First-principles data

## tetragonal Zn₂SiGeP₄ [I-4, no. 82], neutral antisite P on the Zn sublattice (site 1 of 2), calculated in a cell of 40 atoms
LDA results
calculated widest gap in the density of states around EF: 0.517 eV
calculated E_LUMO − E_HOMO: 0.000 eV

## tetragonal SnCd₂Se₄ [I-42m, no. 121], Au-on-Cd substitution, 1 out of 10
RS-DDH results
remark: doubtful
calculated widest gap in the density of states around EF: 0.922 eV

## PbGaBO4 [Pnma], Ge substituting for Ga, 1 in 4
HSE06 results
calculated widest gap in the density of states around EF: 3.106 eV
calculated E_LUMO − E_HOMO: 0.000 eV

## triclinic Cd₂PbTe₃ [P1, no. 1], neutral antisite Pb on the Cd sublattice (site 1 of 4), calculated in a cell of 36 atoms
HSE06 results
calculated widest gap in the density of states around EF: 1.188 eV
calculated E_LUMO − E_HOMO: 1.188 eV

## Ag2S2O7 [P-1], Zn substituting for Ag (5-fold site), 1 in 8
rev-vdW-DF2 results
calculated widest gap in the density of states around EF: 1.345 eV
calculated E_LUMO − E_HOMO: 0.000 eV

## scheelite-type ReKO₄
HSE06 results
calculated widest gap in the density of states around EF: 5.673 eV
calculated E_LUMO − E_HOMO: 5.673 eV

## tetragonal SnZrSe₄ [I-4, no. 82]
HSEsol results
calculated widest gap in the density of states around EF: 1.680 eV
calculated E_LUMO − E_HOMO: 1.680 eV

## Zn2SnSiAs4 [I-4]
HSE06 results
calculated widest gap in the density of states around EF: 1.400 eV
calculated E_LUMO − E_HOMO: 1.400 eV

## rock-salt ZnO [Fm-3m]
mBEEF results
calculated widest gap in the density of states around EF: 1.633 eV
calculated E_LUMO − E_HOMO: 1.633 eV
measured: ZnO (phase not stated): band gap = 3.2 eV (near room temperature)

## trigonal BiB₂O₄F [P3₂, no. 145], Ge-on-B substitution (next to 1 F and 3 O), 1 out of 6
PBEsol results
remark: doubtful: the cell isn't fully relaxed
calculated widest gap in the density of states around EF: 1.337 eV
calculated E_LUMO − E_HOMO: 0.078 eV
measured: undoped BiB2O4F (P32): band gap = 4.43 eV (powder, 295 K, UV-Vis diffuse reflectance)

## rhombohedral FrSbO₃ [R-3, no. 148], Cl-on-O substitution, 1 out of 18
HSE06 results
calculated widest gap in the density of states around EF: 3.555 eV
calculated E_LUMO − E_HOMO: 0.000 eV

## TiO₂-II [Pbcn, no. 60]
AM05+U results
calculated widest gap in the density of states around EF: 3.111 eV
calculated E_LUMO − E_HOMO: 3.111 eV
measured: TiO2 (Pbcn): band gap = 3.18 eV (powder, nanostructure, valence-loss EELS and UV-VIS diffuse reflectance)

## double perovskite LaMgNaTeO₆
SCAN results
calculated widest gap in the density of states around EF: 3.528 eV
calculated E_LUMO − E_HOMO: 3.528 eV

## orthorhombic Al₂GaIn₂As₅ [Imm2, no. 44], neutral antisite Al on the In sublattice (site 1 of 2), calculated in a cell of 30 atoms
HSE06 results
calculated widest gap in the density of states around EF: 1.406 eV
calculated E_LUMO − E_HOMO: 1.406 eV

## rhombohedral Nb₃HfO₆ [R-3, no. 148], Zr-on-Hf substitution, 1 out of 4
HSE06 results
calculated widest gap in the density of states around EF: 2.006 eV
calculated E_LUMO − E_HOMO: 2.006 eV

## monoclinic MoCa₂O₅ [C2, no. 5], Cd-on-Ca substitution, 1 out of 8
optB86b-vdW results
calculated widest gap in the density of states around EF: 2.832 eV
calculated E_LUMO − E_HOMO: 2.832 eV